{"formula": "HfV₃Se₈", "sg": "P1, triclinic", "xc": "MACE-MPA-0 (machine-learned potential)", "ΔHf [eV/atom]": -0.64}
{"formula": "4H-germanium carbide", "xc": "GFN1-xTB (tight binding)", "CBM effective mass [m_e]": 0.35}
{"formula": "SnReS2Se2", "sg": "P3m1", "xc": "PBE+D3(BJ)", "average volume per atom [Å³ per atom]": 20.9}
{"formula": "Ca₇Mn₄Ga₄Sn₉", "sg": "P4/m, tetragonal", "xc": "DFT (PBE)", "unit cell dimension a [angstrom]": 11.11, "unit-cell parameter c [angstrom]": 4.736}
{"formula": "hcp cadmium metal", "sg": "P6₃/mmc, hexagonal", "xc": "DFT (PBE)", "average volume per atom [Å³ per atom]": 22.6, "measured": "volume 21.59 Å³/atom (diffraction)"}
{"formula": "CeOTe", "sg": "F-43m, cubic", "xc": "DFT-LDA", "density [g cm⁻³]": 6.640, "average nearest-neighbor distance ⟨dNN⟩ [angstrom]": 2.846, "unit cell dimension a [angstrom]": 6.572, "average of the 4 shortest interatomic distances from the Te site [angstrom]": 2.846}
{"formula": "MnFeCoNi₉", "sg": "Amm2, orthorhombic", "xc": "DFT (PBEsol)", "mean density of states in a window of roughly ±0.4 eV centred on EF [states/eV per atom]": 1.099, "spin polarisation of the electronic states near the Fermi level [%]": -48.36, "largest local magnetic moment (spin contribution) [Bohr magnetons]": 3.217}
{"formula": "ordered Ba₀.₅Sr₀.₅ZrO₃", "sg": "Cmcm, orthorhombic", "case": "+0.8% (001) biaxial strain", "xc": "DFT (PBE)", "strain energy per atom [meV atom⁻¹]": 1.622, "average of the two in-plane principal stresses (tension taken as positive) [GPa]": 2.328}
{"formula": "HgZnS2", "sg": "P3m1", "case": "at 3 GPa", "xc": "DFT (PBEsol)", "average volume per atom [Å³ per atom]": 21.2}
{"formula": "ZrTaSi₂", "sg": "R-3m, rhombohedral", "xc": "DFT (PBE)", "lowest Γ-point phonon frequency excluding acoustic modes (imaginary reported as negative) [1/cm]": 136.4}
{"formula": "MnCo₂Ge", "sg": "Fm-3m, cubic", "xc": "WC", "net magnetic moment μ [μB per atom]": 1.25, "measured": "saturation moment per atom 1.28 μB"}
{"formula": "Fe₃Ni", "sg": "Pm-3m, cubic", "case": "constrained to the Fe₃Pd lattice", "xc": "DFT (PBEsol)", "largest local magnetic moment (spin contribution) [Bohr magnetons]": 2.714}